Computed values

We ran VASP (mBJ) on 5 µm of 3C-AlGaN2, doped to 1.8e16 cm⁻³ and found that its breakdown voltage V_B is 1630 V, its peak electric field at breakdown is 4.19 MV/cm, its log10 tunnel current at BV is -9.16 A/cm² and its threshold energy for hole-initiated impact ionization is 5.30 eV.

We ran PBEsol on Zr2Bi in I4/mmm and found that its D_calc is 9.38 g cm⁻³ and its N(E_F) is 0.85 per eV per atom.

When rhombohedral Al23O27N5 in R3m, rhombohedral is calculated with r2SCAN, the total magnetic moment per atom is 0.00 μB per atom.

When tetragonal BaCu2O2 (barium copper oxide) in I4_1/amd, tetragonal is calculated with HSE06, the theoretical minimum direct energy gap is 2.58 eV.

When orthorhombic La2TeS2 in Pnma, orthorhombic is calculated with r2SCAN, the formation energy per atom is -2.29 eV per atom.

When the (0001) facet of hexagonal SrTh2Au2Si4 (strontium thorium gold silicide) in P-6m2, hexagonal is calculated with PBE, the γ_surf is 0.98 J/m2.

When trigonal Cs2CaTe2 (cesium calcium telluride) in P-3m1, trigonal is calculated with DD-RSH-CAM with spin-orbit coupling, the theoretical bandgap energy is 2.97 eV.

We ran r2SCAN+rVV10 on the (001) surface of Zr3V2As3 in P4/nmm and found that its vacuum work function is 4.36 eV.

Measurements on LaPd2In (P63/mmc) find a volume of 21.84 Å³/atom (293 K, diffraction). When hexagonal La-Pd-In compound LaPd2In in P6_3/mmc, hexagonal is calculated with r2SCAN, the V/N is 22.1 Å³/atom.

We ran HSE06 on BaPb(BO3)2 in R-3 and found that its theoretical bandgap energy is 3.64 eV.

We ran optB86b-vdW on monoclinic Si2O3Cl2 in C2, monoclinic and found that its theoretical band gap of the free-standing monolayer is 6.09 eV.

We ran r2SCAN on monoclinic Th-Rh-Pb compound Th2Rh2Pb in C2/c, monoclinic and found that its V/N is 23.4 Å³/atom.

We ran HSE (32% exact exchange) on Al36Ga12N48:Sn and found that its ΔE_mix (unstrained binary reference) is 8 meV per cation.

We ran rev-vdW-DF2 on the (01-11) facet of trigonal Cu2HfCl6 (copper hafnium chloride) in P-3, trigonal and found that its γ_surf is 0.16 J/m2.

We ran r2SCAN on cubic ZrRuSb (zirconium ruthenium antimonide) in F-43m, cubic and found that its formation energy per atom is -0.66 eV per atom.

We ran r2SCAN on the (001) surface of MgBeC in P4/nmm and found that its γ_surf is 0.98 J/m2.